{"formula": "Zr3AgZn2", "sg": "P4/mmm", "xc": "r2SCAN meta-GGA", "length of lattice vector a [angstrom]": 3.284, "cell parameter along the c axis [angstrom]": 10.53, "mass density [g/cm^3]": 7.493, "avg. NN distance rNN [angstrom]": 2.886, "smallest first-neighbour distance of silver [angstrom]": 2.988, "longest Ag bond length in the first coordination shell [angstrom]": 3.553}
{"formula": "MgVO3", "sg": "Cmcm", "case": "+1.6% biaxial strain in the (100) plane", "xc": "HSE06 hybrid DFT", "length of lattice vector a [angstrom]": 5.219, "unit-cell edge length b [angstrom]": 10.24, "cell parameter along the c axis [angstrom]": 5.300, "mass density [g/cm^3]": 2.890, "avg. NN distance rNN [angstrom]": 1.831, "smallest first-neighbour distance of vanadium [angstrom]": 1.639}
{"formula": "Ag3P11", "sg": "#8", "xc": "HSE06 hybrid DFT", "length of lattice vector a [angstrom]": 13.02, "unit-cell edge length b [angstrom]": 7.610, "cell parameter along the c axis [angstrom]": 6.662, "mass density [g/cm^3]": 3.811, "avg. NN distance rNN [angstrom]": 2.256, "conventional unit cell angle β [deg]": 118.7, "experiment": "density 3.88 g/cm³ (monoclinic, X-ray density, X-ray diffraction)"}
{"formula": "YFI2", "sg": "#194", "case": "+1.5% biaxial strain in the (11-20) plane", "xc": "HSE06+D3", "length of lattice vector a [angstrom]": 4.113, "cell parameter along the c axis [angstrom]": 16.19, "mass density [g/cm^3]": 5.121, "avg. NN distance rNN [angstrom]": 2.761, "smallest first-neighbour distance of fluorine [angstrom]": 2.343, "longest F bond length in the first coordination shell [angstrom]": 2.400}
{"formula": "InGaAl2Sb2As2", "sg": "#8", "case": "+1.2% uniaxial strain along [010]", "xc": "HSE06 hybrid DFT", "length of lattice vector a [angstrom]": 14.04, "unit-cell edge length b [angstrom]": 4.298, "cell parameter along the c axis [angstrom]": 7.378, "mass density [g/cm^3]": 4.791, "avg. NN distance rNN [angstrom]": 2.549, "smallest first-neighbour distance of antimony [angstrom]": 2.630}
{"formula": "H3F2", "sg": "P1", "case": "at 3 GPa", "xc": "r2SCAN+D3(BJ)", "remark": "doubtful", "length of lattice vector a [angstrom]": 3.523, "unit-cell edge length b [angstrom]": 3.520, "cell parameter along the c axis [angstrom]": 6.794, "longest H bond length in the first coordination shell [angstrom]": 0.993}
{"formula": "Fr2AgGaF6", "sg": "#225", "case": "+1.5% biaxial strain in the (111) plane", "xc": "HSE06 hybrid DFT", "length of lattice vector a [angstrom]": 9.053, "mass density [g/cm^3]": 6.606, "avg. NN distance rNN [angstrom]": 2.241, "smallest first-neighbour distance of fluorine [angstrom]": 1.922, "longest F bond length in the first coordination shell [angstrom]": 1.922, "perpendicular strain ε⊥ along the (111) normal [%]": -1.279}
{"formula": "ThOsH6", "sg": "R-3m", "case": "at 4 GPa", "xc": "r2SCAN meta-GGA", "length of lattice vector a [angstrom]": 4.503, "cell parameter along the c axis [angstrom]": 11.44, "mass density [g/cm^3]": 10.62, "avg. NN distance rNN [angstrom]": 1.778, "smallest first-neighbour distance of hydrogen [angstrom]": 1.679, "longest H bond length in the first coordination shell [angstrom]": 1.679}
{"formula": "mercury(II) cyanamide", "sg": "#14", "xc": "rVV10", "length of lattice vector a [angstrom]": 5.533, "unit-cell edge length b [angstrom]": 7.096, "cell parameter along the c axis [angstrom]": 6.874, "mass density [g/cm^3]": 6.345, "avg. NN distance rNN [angstrom]": 1.453, "conventional unit cell angle β [deg]": 111.1, "experiment": "a = 5.552 Å (diffraction by Liu et al., on the paper's own axes)"}
{"formula": "orthorhombic PtSi", "sg": "Pnma", "xc": "DFT (PBEsol)", "length of lattice vector a [angstrom]": 5.585, "unit-cell edge length b [angstrom]": 3.607, "cell parameter along the c axis [angstrom]": 5.913, "mass density [g/cm^3]": 12.44, "avg. NN distance rNN [angstrom]": 2.421, "smallest first-neighbour distance of platinum [angstrom]": 2.421, "experiment": "a = 5.577 Å (diffraction, on the paper's own axes), density 12.4 g/cm³ (orthorhombic, 298 K)"}
{"formula": "CdI2-type hafnium disulfide", "xc": "r2SCAN+D3(BJ)", "length of lattice vector a [angstrom]": 3.629, "cell parameter along the c axis [angstrom]": 5.878, "mass density [g/cm^3]": 6.008, "avg. NN distance rNN [angstrom]": 2.540, "shortest distance between hafnium and a neighbouring atom [angstrom]": 2.540, "experiment": "a = 3.63, c = 5.86 Å (hexagonal), density 6.03 g/cm³"}
{"formula": "BaGaSi", "sg": "#129", "xc": "r2SCAN meta-GGA", "length of lattice vector a [angstrom]": 4.651, "cell parameter along the c axis [angstrom]": 7.717, "mass density [g/cm^3]": 4.677, "avg. NN distance rNN [angstrom]": 2.887, "average distance from Si to its 4 nearest neighbors [angstrom]": 2.679}
{"formula": "zinc-blende indium phosphide", "sg": "#216", "xc": "r2SCAN meta-GGA", "length of lattice vector a [angstrom]": 5.907, "mass density [g/cm^3]": 4.699, "avg. NN distance rNN [angstrom]": 2.558, "average distance from P to its 4 nearest neighbors [angstrom]": 2.558, "experiment": "a = 5.869 Å (zincblende, table headed low temperature), density 4.79 g/cm³ (theoretical density)"}
{"formula": "ScAl2CNO", "sg": "R-3m", "case": "+1.5% uniaxial strain along [11-20]", "xc": "r2SCAN meta-GGA", "length of lattice vector a [angstrom]": 3.232, "cell parameter along the c axis [angstrom]": 44.22, "mass density [g/cm^3]": 3.481, "avg. NN distance rNN [angstrom]": 1.965, "smallest first-neighbour distance of oxygen [angstrom]": 1.852, "longest O bond length in the first coordination shell [angstrom]": 1.852}
{"formula": "Ga2AlP2As", "sg": "#156", "case": "+2.4% biaxial strain in the (0001) plane", "xc": "r2SCAN meta-GGA", "length of lattice vector a [angstrom]": 4.002, "cell parameter along the c axis [angstrom]": 9.476, "mass density [g/cm^3]": 3.832, "avg. NN distance rNN [angstrom]": 2.389, "smallest first-neighbour distance of aluminum [angstrom]": 2.366, "longest Al bond length in the first coordination shell [angstrom]": 2.450}
{"formula": "orthorhombic zinc germanium nitride", "xc": "r2SCAN meta-GGA", "length of lattice vector a [angstrom]": 5.447, "unit-cell edge length b [angstrom]": 6.425, "cell parameter along the c axis [angstrom]": 5.188, "mass density [g/cm^3]": 6.074, "avg. NN distance rNN [angstrom]": 1.898, "smallest first-neighbour distance of germanium [angstrom]": 1.852, "experiment": "a = 5.467, b = 6.446, c = 5.191 Å (powder XRD, on the paper's own axes)"}
{"formula": "TlCl2Br", "sg": "#8", "xc": "HSE06+D3", "length of lattice vector a [angstrom]": 6.763, "unit-cell edge length b [angstrom]": 11.59, "cell parameter along the c axis [angstrom]": 6.665, "mass density [g/cm^3]": 4.771, "avg. NN distance rNN [angstrom]": 2.631, "conventional unit cell angle β [deg]": 108.8}
{"formula": "Mo2Sn3Pb", "sg": "#42", "xc": "r2SCAN meta-GGA", "length of lattice vector a [angstrom]": 5.441, "unit-cell edge length b [angstrom]": 9.731, "cell parameter along the c axis [angstrom]": 9.636, "mass density [g/cm^3]": 9.831, "avg. NN distance rNN [angstrom]": 2.852}
{"formula": "Sr3Sc2O6", "sg": "#139", "case": "-2.4% biaxial strain in the (001) plane", "xc": "r2SCAN meta-GGA", "length of lattice vector a [angstrom]": 3.959, "cell parameter along the c axis [angstrom]": 20.43, "mass density [g/cm^3]": 4.654, "avg. NN distance rNN [angstrom]": 2.131, "smallest first-neighbour distance of strontium [angstrom]": 2.429, "longest Sr bond length in the first coordination shell [angstrom]": 2.587}
{"formula": "MgZnO2", "sg": "#123", "case": "+3% uniaxial strain along [110]", "xc": "r2SCAN meta-GGA", "length of lattice vector a [angstrom]": 3.033, "cell parameter along the c axis [angstrom]": 4.200, "mass density [g/cm^3]": 5.234, "avg. NN distance rNN [angstrom]": 2.100, "smallest first-neighbour distance of oxygen [angstrom]": 2.100, "longest O bond length in the first coordination shell [angstrom]": 2.185}
{"formula": "CsTiO6Cl", "sg": "#149", "case": "-2.4% biaxial strain in the (0001) plane", "xc": "r2SCAN meta-GGA", "length of lattice vector a [angstrom]": 4.780, "cell parameter along the c axis [angstrom]": 6.767, "mass density [g/cm^3]": 3.872, "avg. NN distance rNN [angstrom]": 1.841, "smallest first-neighbour distance of chlorine [angstrom]": 1.661, "longest Cl bond length in the first coordination shell [angstrom]": 1.661}
{"formula": "Si5C3", "sg": "Amm2", "case": "at 12 GPa", "xc": "DFT (PBEsol)", "length of lattice vector a [angstrom]": 2.716, "unit-cell edge length b [angstrom]": 6.387, "cell parameter along the c axis [angstrom]": 10.42, "mass density [g/cm^3]": 3.243, "avg. NN distance rNN [angstrom]": 1.798, "smallest first-neighbour distance of silicon [angstrom]": 1.826}
{"formula": "SrSbH", "sg": "#11", "xc": "r2SCAN meta-GGA", "length of lattice vector a [angstrom]": 4.668, "unit-cell edge length b [angstrom]": 5.022, "cell parameter along the c axis [angstrom]": 6.842, "mass density [g/cm^3]": 4.403, "avg. NN distance rNN [angstrom]": 2.084, "average distance from Sb to the nearest atom [angstrom]": 1.752}
{"formula": "Mg3CdO4", "sg": "Cmmm", "case": "at 5 GPa", "xc": "r2SCAN meta-GGA", "length of lattice vector a [angstrom]": 6.129, "unit-cell edge length b [angstrom]": 8.633, "cell parameter along the c axis [angstrom]": 3.038, "mass density [g/cm^3]": 5.151, "avg. NN distance rNN [angstrom]": 2.109, "smallest first-neighbour distance of cadmium [angstrom]": 2.250}